First-principles data

When ScGaAl2O6 in R3 (+1.5% uniaxial strain along [0001], other dimensions held) is calculated with MACE-MPA-0 (machine-learned potential), the energy relative to the unstrained cell is 1.924 meV/atom and the uniaxial stress, positive in tension is 4.201 GPa.
When RuNi2Al6 in P-3m1 is calculated with LDA, the formation energy is -0.38 eV/atom.
When lithium niobite (LiNbO2) (at 4.5 GPa) is calculated with PET-OMat-S (machine-learned potential), the volume is 9.6 Å³/atom. Measurements on LiNbO2 (P63/mmc) at ambient pressure find a volume of 9.66 Å³/atom (diffraction).
When Ta2Mo in Fmmm is calculated with PET-OMAD-S (machine-learned potential), the formation energy is -0.06 eV/atom.
We ran vdW-DF2 on MgCu in P4mm (remark: doubtful) and found that its density of states within about 0.2 eV of the Fermi level is 0.328 states/eV per atom.
When alpha-tungsten trioxide in P4/nmm (under uniaxial strain of +2.25% in the [001] direction) is calculated with PBEsol (remark: doubtful), the electron effective mass is 0.24 m_e. Measurements on unstrained WO3 (P21/c) find an electron mass of 0.9 m_e (298 K, approximate value).
We ran SevenNet-l3i5 (machine-learned potential) on ZnHgAsBr in P3m1 and found that its volume is 28.9 Å³/atom.
We ran LDA on Pt3Pd4NiSi8 in Pm (under uniaxial strain of +3% in the [100] direction) and found that its volume is 14.3 Å³/atom.
When B2AlGaO6 in R-3 (at 15 GPa) is calculated with PBE, the lattice constant a is 4.493 Å, the lattice constant c is 13.67 Å, the density is 4.467 g/cm³, the mean distance to the nearest neighbour is 1.486 Å and the mean distance from the B site to its 3 nearest neighbours is 1.374 Å.
We ran HSE06@PBE on a sheet of lead selenide (under an in-plane biaxial strain of +1.2%) and found that its ionization potential is 4.75 eV.
We ran PBE on LaAu3InAl in P2/m and found that its density is 11.16 g/cm³, its mean distance to the nearest neighbour is 2.842 Å, its lattice constant a is 5.549 Å, its lattice constant b is 4.602 Å, its lattice constant c is 5.715 Å and its β of the conventional cell is 117.3 °.
We ran LDA on PbZnSeTe in P3m1 and found that its formation energy is -0.29 eV/atom.
We ran r2SCAN on tin arsenide in Fm-3m (lattice parameters set to SnSb values) and found that its elastic constant C44 is 25.85 GPa, its Poisson's ratio (Hill average) is 0.128, its longitudinal speed of sound in a polycrystal is 3.179 km/s, its transverse speed of sound in a polycrystal is 2.077 km/s and its elastic Debye temperature is 220.7 K.
When 3R-MoSSe in R3m is calculated with LDA (remark: doubtful: it includes the strain energy of another functional's geometry), the formation energy is -0.91 eV/atom.
We ran PBEsol on AlTaRuCo5 in Pmm2 and found that its formation energy is -0.20 eV/atom.
We ran LDA on Al4Sb3As in P-43m and found that its calculated band gap is 0.80 eV.
We ran PET-OMat-S (machine-learned potential) on γ-silicon nitride (biaxially strained by +1.6% in the (001) plane) and found that its volume is 8.6 Å³/atom. Measurements on unstrained Si3N4 (P63/m) find a volume of 10.39 Å³/atom (150 K, diffraction).
When ZrW3TiC5 in R3m is calculated with SevenNet-0 (machine-learned potential), the volume is 11.0 Å³/atom.
We ran WC on Heusler VFe2Si (lattice parameters set to MnFe2Si values) and found that its density of states within about 0.2 eV of the Fermi level is 0.922 states/eV per atom, its mean Fermi velocity is 1.657 10⁵ m/s, its spin polarisation near the Fermi level is 80.20 % and its largest spin moment on one atom is 0.439 μB.
We ran PBE on InGaAlN3 in P3m1 (biaxially strained by +1.5% in the (0001) plane) and found that its energy relative to the unstrained cell is 5.268 meV/atom and its mean in-plane stress, positive in tension is 4.644 GPa.
When CdInAlO4 in Imma (biaxially strained by +4.5% in the (001) plane) is calculated with optB86b-vdW, the calculated band gap is 1.16 eV.
We ran PET-MAD-S 1.6+D3(BJ) (machine-learned potential) on t-selenium (remark: doubtful: it relaxed to a cell whose proportions differ from the given one's by over 8%) and found that its volume is 27.6 Å³/atom. When Se (P3221) is measured, the volume is 27.10 Å³/atom (diffraction).
We ran PET-OMAD-S (machine-learned potential) on TiNbC2 in P4/mmm and found that its bulk modulus is 256 GPa.
We ran r2SCAN on zinc indium sulfide in Fmm2 and found that its calculated band gap is 1.97 eV. In the lab, ZnIn2S4 (phase not stated) shows a band gap of 2.4 eV.
We ran PBEsol on LiC in Immm (+3% biaxial strain in the (001) plane) and found that its lowest optical phonon at the zone centre (negative if imaginary) is 290.6 cm⁻¹.
When LiBSe2 in Cm (at 10 GPa) is calculated with PBE, the calculated band gap is 0.00 eV.
We ran PBE on niobium dioxide in P42/mnm (lattice parameters set to VO2 values) (remark: without LO-TO splitting) and found that its highest zone-center phonon is 882 cm-1.
When hafnium germanate in P-4m2 is calculated with PBEsol (remark: doubtful), the hole mass (harmonic mean over directions) is 1.595 m_e.
When InScN2 in P3m1 is calculated with LDA, the calculated band gap is 1.46 eV.
When CdHgBr2I2 in P-4m2 is calculated with PBE+D3(BJ), the elastic constant C33 is 14.82 GPa and the elastic constant C44 is 5.44 GPa.
When Na3TaNb2O9 in Amm2 is calculated with MACE-MPA-0 (machine-learned potential), the lowest optical phonon at the zone centre (negative if imaginary) is 55.94 cm⁻¹.
When In3NPAs in Imm2 is calculated with PBEsol+D3(BJ), the volume is 22.3 Å³/atom.